Formula, Space group, Case, Functional, Calculated energy band gap [eV], observed
ordered Ge1.5Si1.5N4, Imm2, -3% strain applied along the [100] axis, HSE06@PBE, 3.46, -
δ′-NbN, P63/mmc, -1% biaxial strain in the (10-10) plane, revPBE, 0.00, "unstrained NbN (δ, cubic, Fm-3m): band gap = 0 eV (a metal, no gap)"
2H-SnS2, -, +1.6% biaxial (0001) strain at constant perpendicular cell length, GW (G0W0@LDA), 2.02, "unstrained SnS2 (CdI2 type, P-3m1): band gap = 2.22 eV (single crystal, 300 K, indirect, allowed transitions, optical absorption)"
w-InN, -, -, B3LYP, 1.01, "band gap = 0.7 eV (wurtzite, 298 K, approximate)"
GaAlO3, R-3c, -, PBEsol+D3(BJ), 3.03, "GaAlO3 (alloy, R-3c): band gap = 6.45 eV (film, XPS energy-loss onset)"
HfZr2Ti2N5, I4/mmm, -2.4% isotropic strain within the (110) plane, GGA-PBE, 0.00, -
SnSi3O8, P3m1, -, HSE06@PBE, 4.97, -
ordered Ba0.5Sr0.5Si2, I-4m2, +1.5% biaxial (001) strain at constant perpendicular cell length, GGA-PBEsol, 0.00, -
monoclinic MnSb2S4, -, +0.75% isotropic strain within the (001) plane, HSEsol, 1.58, "unstrained MnSb2S4 (phase not stated): band gap = 1.0 eV (600 to 750 K, thermal gap, electrical conductivity)"
ordered HgS0.5Se0.5, P3m1, +2% strain applied along the [0001] axis, GGA-PBE, 0.00, -
ZrHf3C3Sn, P3m1, P = 6 GPa, GGA-PBEsol, 0.00, -
ordered Sc0.5Ga0.5N, P3m1, -, HSE, 3.29, -
CsGeBr3, Pm-3m, lattice parameters set to CsSnBr3 values, GGA-PBEsol, 1.03, -
cubic CsPbCl3, Pm-3m, -, GGA-PBE, 2.21, -
La2YLuO6, Pm, +0.8% isotropic strain within the (100) plane, HSE, 5.42, -
RbAuTe2, P63/mmc, on the lattice of RbYTe2, HSEsol, 0.00, -
ordered Hf0.75Zr0.25O2, P-42m, -, GW (G0W0@PBEsol), 6.13, -
6H-SiC, -, -, PBE+D3(BJ), 2.02, "band gap = 2.86 eV (α (mainly 6H), 298 K)"
hexagonal La2O2S, P-3m1, -1.2% biaxial strain in the (11-20) plane, DFT-LDA, 2.89, -
In3AlO6, R3, "+1.6% biaxial strain in the (0001) plane, other dimensions held", RPBE, 1.81, -
GaP, P6_3mc, lattice parameters set to InP values, r2SCAN+D3(BJ), 0.52, GaP (F-43m): band gap = 2.25 eV (p-type)
Pd5AuSn2, Amm2, P = 4 GPa, GGA-PBE, 0.00, -
LiYNCl, R3m, -, GW (G0W0@PBE), 4.75, -
Sn2ZrTiO6, P4mm, -, HSE, 2.00, -
Co4N, Pm-3m, lattice parameters set to Mn4N values, HSEsol, 0.00, -
Be2Hf2AlSb, P-6m2, -, TPSS, 0.00, -
Cs2BaSnBr2Cl4, I4/mmm, lattice parameters set to Cs2PbSnBr2Cl4 values, HSE06@PBE, 3.83, -
CsLiSe2, P63/mmc, -, HSE06@PBE, 1.95, -
WMoS3Te, P2_1/m, -, HSE, 1.10, -
La2ScInO6, P21/c, +1.12% shear strain between [010] and [001], GGA-PBE, 3.51, -
HfSiC2, R3m, P = 6 GPa, HSE06@PBE, 2.05, -
tetragonal PbTiO3, P4mm, +2.4% biaxial strain in the (100) plane, HSE, 2.94, -